First-principles data

| compound | functional | average volume per atom [Å³ per atom] | observed |
|---|---|---|---|
| cubic perovskite BaTiO3 | RPBE | 13.4 | volume = 13.14 Å³/atom (298 K, diffraction) |